PBE run on tetragonal Pb4Ga (I4/mmm) finished: VRH shear modulus G = 7.11 GPa, Hill-averaged Young's modulus = 20.11 GPa, elastic modulus C11 = 54.57 GPa, elastic modulus C12 = 30.55 GPa, elastic modulus C13 = 37.44 GPa, elastic modulus C33 = 38.47 GPa
GFN1-xTB (tight binding) run on GeSi7 (R3m), +1% biaxial strain in the (0001) plane finished: effective mass of electrons = 0.35 m0
PBEsol run on tetragonal Pb3Ti2SnO9 (P4mm), biaxial ε_∥ = +0.75%, (001) plane finished: calculated band gap E_g = 1.64 eV
SCAN run on Hf5N5O2 (C2/m), -1.5% uniaxial strain along [010] finished: density of states N(E) averaged over approximately E_F ± 0.4 eV = 0.092 states/eV per atom
PBE run on hexagonal CsLi2CuS2 (P-6m2) finished: density of states N(E) averaged over approximately E_F ± 0.2 eV = 0.174 states/eV per atom
PBEsol run on Cs2Se3 (Cmc21) finished: effective mass of electrons = 0.49 m0
PET-OMAD-S (machine-learned potential) run on rhombohedral Rb4Au7Sn2 (R-3m), biaxial ε_∥ = +0.75%, (11-20) plane finished: atomic volume = 29.8 A^3/atom [experiment: unstrained Rb4Au7Sn2 (R-3m): volume 29.88 Å³/atom (diffraction)]
PBE+D3(BJ) run on rhombohedral AuInI4 (R-3m) finished: density of states N(E) averaged over approximately E_F ± 0.4 eV = 0.802 states/eV per atom
GW (G0W0@PBE) run on SiO2 (Fd-3m), +3.6% uniaxial strain along [001] finished: calculated E_g^dir = 8.434 eV [experiment: unstrained SiO2 (P42/mnm): optical gap 8.75 eV (single crystal, 290 K, optical absorption threshold)]
RPBE run on HfSeTe, two-dimensional crystal, +1.2% in-plane biaxial strain finished: ionization potential = 4.83 eV
PET-OMat-S (machine-learned potential) run on monoclinic sodium chromite (C2/m), biaxial ε_∥ = -1.5%, (001) plane (remark: doubtful) finished: atomic volume = 10.5 A^3/atom
PBEsol run on Cu2FeGeTe4 (I-42m), at 4 GPa finished: density of states N(E) averaged over approximately E_F ± 0.2 eV = 0.466 states/eV per atom, spin polarization near E_F = -36.15 %, max. atomic spin moment m_s = 2.674 Bohr magnetons
PBE+D3(BJ) run on trigonal ordered ZrS0.5Se0.5Te (P3m1), uniaxial [1-100] strain of -1% (remark: doubtful) finished: density of states N(E) averaged over approximately E_F ± 0.2 eV = 0.231 states/eV per atom
PBEsol run on rhombohedral ZrRuN2 (R-3m) finished: calculated E_g^dir = 0.730 eV
PBE run on ScYO3 (P63/mmc), at 3 GPa (remark: doubtful) finished: effective mass of electrons = 0.54 m0
PET-OMat-S (machine-learned potential) run on hexagonal LiNbNCl (P-6m2) finished: atomic volume = 13.6 A^3/atom
r²SCAN run on rock-salt tantalum carbide (remark: without LO-TO splitting) finished: ω_max(Γ) = 541 cm^-1
PBE+D3(BJ) run on orthorhombic AlB3P4 (Imm2) finished: ρ_calc = 2.266 g/cm3, mean NN distance = 1.910 Å, cell length a = 3.336 Å, length of lattice vector b = 13.47 Å, c lattice constant = 5.977 Å, mean distance between the P site and its first-shell neighbors = 1.911 Å
SevenNet-l3i5+D3(BJ) (machine-learned potential) run on LaScAl2O6 (R32) finished: softest optical mode frequency at q = 0 (negative if unstable) = -194.2 cm^-1
PBEsol run on orthorhombic ordered Si0.25Ge0.75O2 (Immm), external pressure of 4.5 GPa finished: atomic volume = 8.9 A^3/atom
rev-vdW-DF2 run on cubic ZnAl (Fd-3m), using the LiAl cell parameters finished: mean Fermi speed = 13.54 10⁵ m/s
PET-OMAD-S (machine-learned potential) run on orthorhombic Sn2Si3CGe4 (Imm2) finished: atomic volume = 21.2 A^3/atom
r²SCAN run on D022 NbPd3 (I4/mmm), biaxial ε_∥ = +2.4%, (100) plane finished: density of states N(E) averaged over approximately E_F ± 0.2 eV = 0.461 states/eV per atom, mean Fermi speed = 4.718 10⁵ m/s, strain energy per atom = 11.67 meV per atom, average of the two in-plane principal stresses (tension taken as positive) = 4.828 GPa
PET-OMat-S (machine-learned potential) run on orthorhombic IrPtGe2 (Pmn21), biaxial ε_∥ = -1.6%, (001) plane finished: atomic volume = 16.1 A^3/atom
PBEsol run on Re2S3Se (P3m1), on the lattice of W2S3Se finished: magnetization M = 0.04 μB/atom
PBE run on IrO2 (P42/mnm) finished: cell length a = 4.529 Å, c lattice constant = 3.180 Å, ρ_calc = 11.42 g/cm3, mean NN distance = 1.975 Å, shortest O–X distance (X in the first shell) = 1.975 Å, maximum distance from O to its first-shell neighbors = 2.008 Å [experiment: a = 4.49, c = 3.14 Å (rutile), density 11.7 g/cm³ (tetragonal, 298 K)]
rev-vdW-DF2 run on TiMo3S7Se (P3m1) finished: density of states N(E) averaged over approximately E_F ± 0.4 eV = 0.141 states/eV per atom
SevenNet-l3i5 (machine-learned potential) run on LaCuO3 (Pm-3m), started as P4/mmm finished: energy per atom referenced to the R-3c structure = 29.30 meV per atom
LDA run on GdScAlN3 (Imm2) finished: ρ_calc = 6.572 g/cm3, mean NN distance = 2.140 Å, cell length a = 3.127 Å, length of lattice vector b = 4.639 Å, c lattice constant = 9.448 Å, average distance from the Gd site to its 6 nearest neighbors = 2.337 Å
PBEsol run on tetragonal YTaCu2Si4 (P4mm), biaxial ε_∥ = +0.8%, (110) plane finished: cell length a = 3.644 Å, c lattice constant = 9.448 Å, ρ_calc = 6.741 g/cm3, mean NN distance = 2.515 Å, shortest Cu–X distance (X in the first shell) = 2.353 Å, maximum distance from Cu to its first-shell neighbors = 2.593 Å
GW (G0W0@PBE) run on tetragonal PbTiO3 (P4mm) finished: calculated band gap E_g = 3.79 eV
PBE+D3(BJ) run on monoclinic ordered W0.75Mo0.25SSe (Cm), biaxial ε_∥ = -0.8%, (100) plane finished: calculated E_g^dir = 1.276 eV